First-principles data

1. C5H4CuO4 (P41212): r²SCAN+rVV10 volume 9 Å³ per atom
2. GdIn3S6 (P21/m): r2SCAN mean Bader basin volume (Gd) 16.3 Å³, mean Bader basin volume (In) 15.5 Å³, mean Bader basin volume (S) 26.0 Å³
3. monoclinic europium chromium oxide (Eu5Cr2O12) (C2/m): r2SCAN field gradient Vzz (Cr) 1.02 ×10²¹ V/m², field gradient's asymmetry (Cr) 0.39, quadrupole coupling size (Cr) 3.72 MHz, highest NQR line (Cr) 1.90 MHz
4. tetragonal calcium lanthanum bismuth oxide (CaLaBiO) (P4/nmm): r²SCAN+rVV10 states at the Fermi level 0.18 per eV per atom
5. orthorhombic sodium copper fluoride (NaCuF4) (Cmc21): r2SCAN nearest neighbours (Cu–F) 1.84 Å, nearest neighbours (Na–F) 2.28 Å
6. monoclinic Pb2P2Se6 (P21/c): r²SCAN+SOC r2SCAN gap with the coupling 1.69 eV [measured: band gap = 1.88 eV]
7. tetragonal barium ruthenium antimonide (BaRu2Sb2) (I4/mmm): r²SCAN+rVV10 absorption of a small sphere in water (400 to 700 nm) 19 μm²/μm³, absorption of a small sphere in water (700 to 1350 nm) 6.7 μm²/μm³
8. hexagonal intermetallic Y3Zr4 (P63/m): r2SCAN mean Bader charge (Y) 1.01 e, mean Bader charge (Zr) -0.76 e
9. monoclinic intermetallic La3AuGa3 (C2/m): r2SCAN electrons per atom (filled shells, La 5d) 2.0, band centre from the Fermi level (filled shells, La 5d) -1.81 eV, electrons per atom (filled shells, La 4f) 0.1, band centre from the Fermi level (filled shells, La 4f) -1.25 eV, electrons per atom (filled shells, Au 5d) 9.5, band centre from the Fermi level (filled shells, Au 5d) -4.87 eV
10. monoclinic zirconium antimonide (Zr5Sb) (C2/m): r2SCAN colour CIELAB (L*) 78, colour CIELAB (a*) 3, colour CIELAB (b*) 1, colour CIELAB (C*) 3
11. orthorhombic TaYON2 (Pnma): r²SCAN+SOC r2SCAN gap with the coupling 1.30 eV [measured: TaYON2 (alloy, Pnma): band gap = 2.1 eV (diffuse reflectance)]
12. orthorhombic intermetallic Sc2Zn (Pnma): r2SCAN colour CIELAB (L*) 76, colour CIELAB (a*) 2, colour CIELAB (b*) -1, colour CIELAB (C*) 2
13. orthorhombic strontium calcium gallium silicide (SrCa2Ga2Si2) (Immm): r2SCAN bulk modulus 54 GPa
14. monoclinic hafnium telluride (HfTe5) (Cm): r²SCAN+rVV10 bulk over shear modulus 1.53, longitudinal sound speed 2.48 km/s, transverse sound speed 1.47 km/s, mean sound speed 1.63 km/s, Debye temperature 152 K, minimum lattice thermal conductivity 0.30 W/(m K)
15. CsNaTiBr6 (P312): r²SCAN+rVV10 shifted to the HSE06 gap onset of direct absorption at 1 per μm 2.97 eV, computed onset above band gap 0.02 eV, onset of direct absorption at 10 per μm 3.06 eV, direct absorption at 589 nm 0.00 per μm, efficiency of an ideal solar cell 0.5 μm thick by direct absorption 4.9 %
16. cubic silver gold germanide (Ag2AuGe) (F-43m): r2SCAN (remark: elastically unstable) density 11.4 g/cm³
17. Fr2NaInAs2 (Ibam): r²SCAN+rVV10 computed least direct gap 1.03 eV, computed band gap with spin-orbit coupling 0.87 eV, computed least direct gap with spin-orbit coupling 0.96 eV
18. PbCu2O2 (C2/c): r2SCAN electron mass (at 3° from c) 0.33 m_e, electron mass (along b) 0.45 m_e, electron mass (at 3° from the normal to the bc plane) 0.59 m_e
19. monoclinic AgBrCl (Cm): HSE06 sizes of the largest moments within atomic spheres (Ag) 0.34 μB, sizes of the largest moments within atomic spheres (Br) 0.28 μB, sizes of the largest moments within atomic spheres (Cl) 0.20 μB
20. orthorhombic radium neptunium sulfide (Ra2NpS4) (Pbam): r²SCAN+rVV10 site moments (Np) 2.93 μB
21. monoclinic AlGaMgTe2Se2 (C2): r²SCAN+SOC r2SCAN gap with the coupling 1.93 eV
22. cubic intermetallic La3Sc (Pm-3m): r2SCAN elastic constant (C11) 48.7 GPa, elastic constant (C12) 21.2 GPa, elastic constant (C44) 24.3 GPa
23. tetragonal yttrium ruthenium indium silicide (Y2Ru5InSi2) (P4/mbm): r2SCAN permittivity at 633 nm (ε1) 7.7, permittivity at 633 nm (ε2) 14
24. CaYNi2As2 (P-3m1): r2SCAN colour CIELAB (L*) 72, colour CIELAB (a*) -12, colour CIELAB (b*) 13, colour CIELAB (C*) 18
25. zinc-blende MnSe (F-43m): r2SCAN electron density of states mass 1.2 m_e, effective density of conduction states at 300 K 3.5e+19 per cm³, distance to the next conduction band of its spin 0.45 eV, hole mass 4.3 m_e, hole density of states mass 9.2 m_e, effective density of valence states at 300 K 7e+20 per cm³
26. orthorhombic lanthanum thorium nitride (La3ThN4) (Cmmm): r2SCAN interband ε2 (0.5 eV) 2.0, interband ε2 (0.75 eV) 0.32, interband ε2 (1 eV) 0.13, interband ε2 (1.25 eV) 0.11, interband ε2 (1.5 eV) 0.14, interband ε2 (2 eV) 1.9
27. orthorhombic Y2K2Sb2S9 (Pba2), 121Sb Mössbauer spectrum: r2SCAN isomer shift against InSb (Sb) -5.59 mm/s, quadrupole coupling (Sb) 7.19 mm/s, field gradient Vzz (Sb) -16.4 ×10²¹ V/m², field gradient's asymmetry (Sb) 0.35
28. orthorhombic potassium praseodymium chloride (K2PrCl5) (Pnma): r²SCAN+rVV10 mean Bader charge (K) 0.86 e, mean Bader charge (Pr) 2.16 e, mean Bader charge (Cl) -0.78 e
29. Co(CH4N2S)2(SCN)2 (P-1): r²SCAN+rVV10 field gradient Vzz (Co) 11.5 ×10²¹ V/m², field gradient's asymmetry (Co) 0.66, quadrupole coupling size (Co) 117 MHz, highest NQR line (Co) 23.8 MHz
30. orthorhombic cesium scandium uranium sulfide (CsScUS5) (Cmcm): r²SCAN+rVV10 mean electron mass 13.00 electron masses
31. triclinic ZrS2I2 (P-1): r²SCAN+rVV10 energy above hull 7 meV/atom, cohesive energy 4.12 eV/atom, density 4.40 g/cm³, formation energy with spin-orbit coupling -1.105 eV/atom
32. tetragonal lanthanum yttrium aluminum carbide (La2YAlC) (P4/mmm): r2SCAN electrons per atom (filled shells, C 2p) 3.2, band centre from the Fermi level (filled shells, C 2p) -1.75 eV